PET-OMAD-S (machine-learned potential) run on AlB2-type yttrium diboride finished: G_Hill = 139.6 GPa, Hill-averaged Young's modulus = 321.5 GPa, elastic constant C11 = 329.1 GPa, elastic constant C12 = 50.48 GPa, elastic constant C13 = 78.29 GPa, elastic constant C33 = 312.6 GPa
DFT (PBE) run on NaLaBiI [#123] finished: G_Hill = 17.17 GPa, Hill-averaged Young's modulus = 43.54 GPa, elastic constant C11 = 59.03 GPa, elastic constant C12 = 33.73 GPa, elastic constant C13 = 10.26 GPa, elastic constant C33 = 58.43 GPa
PET-OMAD-S (machine-learned potential) run on BiTaS2 [#166] finished: G_Hill = 34.64 GPa, Hill-averaged Young's modulus = 92.68 GPa, elastic constant C11 = 215.1 GPa, elastic constant C12 = 77.03 GPa, elastic constant C13 = 62.80 GPa, elastic constant C33 = 96.87 GPa
PET-OMat-S (machine-learned potential) run on InGaNAs [#160] finished: G_Hill = 24.40 GPa, Hill-averaged Young's modulus = 66.00 GPa, elastic constant C11 = 99.10 GPa, elastic constant C12 = 62.96 GPa, elastic constant C13 = 48.95 GPa, elastic constant C33 = 158.2 GPa
PET-OMat-S (machine-learned potential) run on LiAg2Al [#225] finished: G_Hill = 34.45 GPa, Hill-averaged Young's modulus = 88.98 GPa, elastic constant C11 = 94.05 GPa, elastic constant C12 = 59.64 GPa, elastic constant C44 = 54.66 GPa, Poisson's ratio (Hill) = 0.291
PET-OMat-S (machine-learned potential) run on Th2Zn [#140] finished: G_Hill = 25.35 GPa, Hill-averaged Young's modulus = 67.55 GPa, elastic constant C11 = 105.6 GPa, elastic constant C12 = 57.45 GPa, elastic constant C13 = 45.61 GPa, elastic constant C33 = 97.97 GPa
MACE-MPA-0 (machine-learned potential) run on BaSrIrO4 [#107] finished: G_Hill = 46.95 GPa, Hill-averaged Young's modulus = 123.7 GPa, elastic constant C11 = 171.1 GPa, elastic constant C12 = 83.40 GPa, elastic constant C13 = 75.22 GPa, elastic constant C33 = 212.1 GPa
PET-OMat-S (machine-learned potential) run on PbAlAsSe [#123] finished: G_Hill = 28.10 GPa, Hill-averaged Young's modulus = 72.22 GPa, elastic constant C11 = 90.30 GPa, elastic constant C12 = 50.01 GPa, elastic constant C13 = 25.25 GPa, elastic constant C33 = 122.0 GPa
Stillinger-Weber (force field) run on ordered HgS0.6Se0.4 [#160] finished: G_Hill = 21.84 GPa, Hill-averaged Young's modulus = 58.55 GPa, elastic constant C11 = 92.26 GPa, elastic constant C12 = 48.18 GPa, elastic constant C13 = 43.39 GPa, elastic constant C33 = 96.12 GPa
GFN1-xTB (tight binding) run on IrNi3Si4 [Cc] finished: G_Hill = 43.05 GPa, Hill-averaged Young's modulus = 114.0 GPa, Poisson's ratio (Hill) = 0.325, isotropic aggregate V_P = 4.864 km/s, polycrystalline transverse sound velocity = 2.478 km/s, θ_D^el = 341.1 K
RPBE run on MgSiNSb [#156] finished: G_Hill = 29.88 GPa, Hill-averaged Young's modulus = 75.52 GPa, elastic constant C11 = 127.3 GPa, elastic constant C12 = 31.81 GPa, elastic constant C13 = 18.44 GPa
SevenNet-l3i5 (machine-learned potential) run on Ti3NbO8 [#71] finished: G_Hill = 89.79 GPa, Hill-averaged Young's modulus = 235.4 GPa
GFN1-xTB (tight binding) run on zinc-blende GaAs [F-43m] finished: G_Hill = 29.65 GPa, Hill-averaged Young's modulus = 75.61 GPa, elastic constant C11 = 83.77 GPa, elastic constant C12 = 42.11 GPa, elastic constant C44 = 37.58 GPa; vs experiment: shear modulus 46.6 GPa, Young's modulus 119 GPa (single crystal), C11 120 GPa (zincblende), C12 53.2 GPa (zincblende, single crystal, pure), C44 59.4 GPa (zinc blende)
DFT (PBE) run on Ge (germanium) finished: G_Hill = 43.70 GPa, Hill-averaged Young's modulus = 105.2 GPa, elastic constant C11 = 103.5 GPa, elastic constant C12 = 36.81 GPa, elastic constant C44 = 52.38 GPa, Poisson's ratio (Hill) = 0.203; vs experiment: shear modulus 54.8 GPa, Young's modulus 128 GPa, C11 128.5 GPa (cubic, 298 K), C12 48.3 GPa (single crystal, 298 K, adiabatic), C44 67.1 GPa (at room temperature, by ultrasonic waves, on a single crystal), Poisson's ratio 0.28
DFT (r2SCAN) run on ordered CdS0.75Se0.25 [#156] finished: G_Hill = 16.31 GPa, Hill-averaged Young's modulus = 44.71 GPa, elastic constant C11 = 80.86 GPa, elastic constant C12 = 49.40 GPa, elastic constant C13 = 42.49 GPa
SevenNet-l3i5 (machine-learned potential) run on Ti (titanium) [#225] finished: G_Hill = 8.15 GPa, Hill-averaged Young's modulus = 23.86 GPa, total energy relative to the hexagonal close-packed (A3) phase = 33.05 meV/atom, Poisson's ratio (Hill) = 0.464, isotropic aggregate V_P = 5.149 km/s, polycrystalline transverse sound velocity = 1.333 km/s; vs experiment: Ti (P63/mmc): Young's modulus 106 GPa (99.8-99.9% pure), Poisson's ratio 0.321 (isotropic), longitudinal speed of sound 6.07 km/s (polycrystal, 295 K), transverse speed of sound 3125 m/s (298 K); Ti (α, P63/mmc): shear modulus 45.6 GPa
PET-OMat-S (machine-learned potential) run on PtMn2 [#71] (remark: not the ground state) finished: G_Hill = 61.33 GPa, Hill-averaged Young's modulus = 165.2 GPa, Poisson's ratio (Hill) = 0.347, isotropic aggregate V_P = 4.715 km/s, polycrystalline transverse sound velocity = 2.284 km/s, θ_D^el = 314.4 K
PET-OMat-S (machine-learned potential) run on Ge2Si [#156] finished: G_Hill = 49.70 GPa, Hill-averaged Young's modulus = 119.5 GPa, elastic constant C11 = 140.7 GPa, elastic constant C12 = 34.38 GPa, elastic constant C13 = 25.85 GPa, elastic constant C33 = 148.3 GPa
PBE+D3(BJ) run on GeSSe [#156] finished: G_Hill = 22.40 GPa, Hill-averaged Young's modulus = 56.55 GPa, elastic constant C11 = 127.5 GPa, elastic constant C12 = 42.62 GPa, elastic constant C13 = 16.08 GPa, elastic constant C33 = 34.34 GPa
PW91 run on AlN (aluminum nitride) finished: G_Hill = 122.5 GPa, Hill-averaged Young's modulus = 303.9 GPa, energy relative to zinc blende = -21.49 meV/atom, Poisson's ratio (Hill) = 0.241, theoretical Vickers hardness (H_v, empirical model) = 18.50 GPa; vs experiment: shear modulus 127 GPa (typical polycrystalline ceramic, density 3.23 g/cm3), Young's modulus 300 GPa (technical ceramic, density 3.0 g/cm3), Poisson's ratio 0.25 (hexagonal, ceramic), microindentation hardness 12 GPa (hexagonal)
MACE-MPA-0 (machine-learned potential) run on double perovskite Cs2AgInF6 finished: G_Hill = 8.85 GPa, Hill-averaged Young's modulus = 24.51 GPa, elastic constant C11 = 43.68 GPa, elastic constant C12 = 31.19 GPa, elastic constant C44 = 11.18 GPa, Poisson's ratio (Hill) = 0.385
DFT (PBE) run on wurtzite boron nitride finished: G_Hill = 383.1 GPa, Hill-averaged Young's modulus = 856.4 GPa, elastic constant C11 = 926.6 GPa, elastic constant C12 = 129.3 GPa, elastic constant C13 = 58.46 GPa; vs experiment: BN (cubic, F-43m): shear modulus 409 GPa; BN (hexagonal, P63/mmc): Young's modulus 85.5 GPa (ceramic, 298 K, hot-pressed, parallel to pressing direction)
PET-OMat-S (machine-learned potential) run on alpha-sodium manganese dioxide (remark: not the ground state) finished: G_Hill = 62.39 GPa, Hill-averaged Young's modulus = 151.5 GPa, Poisson's ratio (Hill) = 0.214, isotropic aggregate V_P = 6.526 km/s, polycrystalline transverse sound velocity = 3.937 km/s, θ_D^el = 576.9 K
PET-OMAD-S (machine-learned potential) run on YAlN2 [#46] finished: G_Hill = 31.47 GPa, Hill-averaged Young's modulus = 87.77 GPa, highest Γ-point phonon frequency of the simulation cell = 671.3 cm-1, configurational energy (R3m ordering taken as zero) = -27.16 meV/atom, Poisson's ratio (Hill) = 0.394, isotropic aggregate V_P = 6.509 km/s